Computed values

## HfZrP2Br2, sheet, on the lattice of HfZrP2Cl2
HSE06@PBE results
remark: doubtful
ionization energy: 6.87 eV

## Ga2B2N3As [No. 25], at 3 GPa
LDA results
volume: 12.6 Å³/atom

## W [Im-3m]
GGA-PBE results
volume: 16.1 Å³/atom
expt.: volume = 15.85 Å³/atom (diffraction)

## B1 InN
GFN1-xTB (tight binding) results
longitudinal speed of sound in a polycrystal: 5.432 km/s
transverse speed of sound in a polycrystal: 3.105 km/s
elastic Debye temperature: 422.7 K
expt.: InN (P63mc): Debye temperature = 660 K (298 K)

## ZnSnN2 [No. 187]
r²SCAN results
density of states within about 0.2 eV of the Fermi level: 0.238 states/eV per atom
mean Fermi velocity: 2.848 10⁵ m/s

## SnZnTe2 [I4/mcm]
PET-OMAD-S (machine-learned potential) results
volume: 25.7 Å³/atom

## Bi4AsTe4I [No. 12]
r²SCAN+D4 results
remark: doubtful: the gap is so narrow that the bands may be crossed or inverted
calculated smallest direct gap: 0.058 eV

## cubic CsPbBr3
r²SCAN results
volume: 41.7 Å³/atom
expt.: volume = 40.45 Å³/atom (diffraction)

## In3GaAs3Sb [No. 25]
MACE-MPA-0 (machine-learned potential) results
formation energy: -0.21 eV/atom

## Hf3CrN4 [No. 221]
HSE results
calculated band gap: 0.00 eV

## Ga5AlP6 [No. 6], +3% biaxial strain in the (001) plane
RPBE results
mean electron effective mass: 0.20 m_e

## GaScO3 [R32]
GGA-PBEsol results
elastic constant C33: 286.8 GPa
elastic constant C44: 77.23 GPa
Poisson's ratio (Hill average): 0.317
longitudinal speed of sound in a polycrystal: 7.844 km/s
transverse speed of sound in a polycrystal: 4.057 km/s
elastic Debye temperature: 614.0 K

## pseudobrookite-type MgTi2O5, at 6 GPa
GGA-PBEsol results
longest distance from O to its first shell of neighbours: 2.166 Å
change in volume: -3.245 %

## chalcopyrite CdSnAs2 [I-42d]
MACE-MPA-0 (machine-learned potential) results
shear modulus (Hill average): 14.35 GPa
Young's modulus (Hill average): 39.11 GPa
elastic constant C11: 61.61 GPa
elastic constant C12: 43.70 GPa
elastic constant C13: 40.72 GPa
elastic constant C33: 55.42 GPa
expt.: Young's modulus = 75.3 GPa

## ZrTiO4 [Pmma]
r²SCAN results
remark: without LO-TO splitting
highest zone-center phonon frequency: 676 cm-1
expt.: ZrTiO4 (alloy, Pbcn): highest zone-centre phonon = 799 cm⁻¹ (Raman spectroscopy)

## TaVS5 [No. 6]
SCAN results
net magnetic moment: 0.01 μB/atom

## Bi2S3, sheet, +2.4% biaxial strain in its plane
PBE+D3 results
calculated band gap: 0.86 eV

## gamma′-NbCo3, -3% biaxial strain in the (001) plane
GGA-PBE results
lowest optical phonon at the zone centre (negative if imaginary): 172.6 cm⁻¹

## ZrNCl, sheet, -1.5% uniaxial strain in its plane, at right angles to a shortest lattice vector
r²SCAN results
mean distance to the nearest neighbour: 2.323 Å
height between the outermost atoms: 6.256 Å
shortest distance from Zr to its first shell of neighbours: 2.119 Å
longest distance from Zr to its first shell of neighbours: 2.177 Å
transverse strain in the plane: 0.652 %

## AlNbO4 [No. 113]
PET-OMat-S (machine-learned potential) results
remark: without LO-TO splitting
highest zone-center phonon frequency: 881 cm-1

## YSc2InN4 [No. 166], -3.6% uniaxial strain along [0001]
r²SCAN results
hole mass (harmonic mean over directions): 0.626 m_e

## Al2AsSb [R3m]
r²SCAN results
formation energy: -0.40 eV/atom

## α-Si3N4 [No. 159]
GGA-PBEsol results
volume: 10.5 Å³/atom
expt.: volume = 10.49 Å³/atom (diffraction)

## WMoN2 [No. 26], -2.4% biaxial strain in the (010) plane
GGA-PBEsol results
lattice constant a: 2.769 Å
lattice constant b: 5.049 Å
lattice constant c: 5.536 Å
density: 13.21 g/cm³
mean distance to the nearest neighbour: 2.130 Å
shortest distance from W to its first shell of neighbours: 2.121 Å

## Ge3SSe5 [No. 156]
SevenNet-0 (machine-learned potential) results
remark: doubtful: it includes the strain energy of another functional's geometry
formation energy: -0.20 eV/atom

## 3C-GaP, -3% biaxial strain in the (001) plane
HSE06@PBE results
calculated smallest direct gap: 2.643 eV
expt.: unstrained GaP (F-43m): smallest direct gap = 2.78 eV (E0 end point of the alloy series)

## Pb2ZrTiO6 [P4mm], -1.2% biaxial strain in the (110) plane
GGA-PBEsol results
volume: 13.2 Å³/atom

## HfTaCrN3 [No. 44]
GGA-PBEsol results
net magnetic moment: 0.31 μB/atom

## Ag2HfWO6 [No. 5]
PET-OMat-S (machine-learned potential) results
lowest optical phonon at the zone centre (negative if imaginary): 65.67 cm⁻¹

## HfMoO4 [No. 4]
r²SCAN results
volume: 10.9 Å³/atom

## BaMnSb2 [No. 139], +0.5% biaxial strain in the (001) plane
GGA-PBE results
strain normal to the (001) plane: -0.436 %

## Ta2NbAl9 [No. 69], +0.8% uniaxial strain along [001]
GGA-PBE results
density of states within about 0.4 eV of the Fermi level: 0.183 states/eV per atom
energy relative to the unstrained cell: 0.876 meV/atom
uniaxial stress, positive in tension: 2.264 GPa